First-principles data

1. InLi$_{6}$Ba$_{2}$ [P$\bar{3}$m1]: WC atomic volume 28.0 Å³ per atom
2. PtNi6AgAl8 [Cmmm]: PBEsol atomic volume 12.5 Å³ per atom
3. In$_{3}$Pd$_{2}$ [P$\bar{3}$m1], (0001) biaxial strain, ε = +1.2%: r2SCAN atomic volume 20.4 Å³ per atom
4. Mn$_{2}$HfP$_{2}$ [I4/mmm]: SevenNet-l3i5 (machine-learned potential) (remark: doubtful: it relaxed to a cell whose proportions differ from the given one's by over 8%) atomic volume 13.5 Å³ per atom
5. CuC$_{2}$N$_{3}$ [Cmcm]: rev-vdW-DF2 atomic volume 13.4 Å³ per atom
6. BaZnO2 [P4/nmm]: rigid-ion Morse (force field) atomic volume 14.8 Å³ per atom [expt.: BaZnO2 (P3121): volume = 16.84 Å³/atom (diffraction)]
7. Y3Pd2Al7 [R-3m], -1% uniaxial strain along [0001]: MACE-MPA-0 (machine-learned potential) atomic volume 18.9 Å³ per atom
8. Bi$_{2}$PbGa [Fm$\bar{3}$m]: PBEsol atomic volume 27.6 Å³ per atom
9. Cd$_{2}$N [Pbcn]: SevenNet-0 (machine-learned potential) atomic volume 17.1 Å³ per atom
10. NbTaZr$_{2}$Ge$_{2}$ [Immm]: r2SCAN atomic volume 18.6 Å³ per atom
11. CrTi$_{3}$HfC$_{5}$ [R3m]: SCAN+rVV10 atomic volume 10.1 Å³ per atom
12. Ni$_{2}$Np [R$\bar{3}$m]: r2SCAN atomic volume 14.6 Å³ per atom [expt.: Ni2Np (Fd-3m): volume = 14.90 Å³/atom (diffraction)]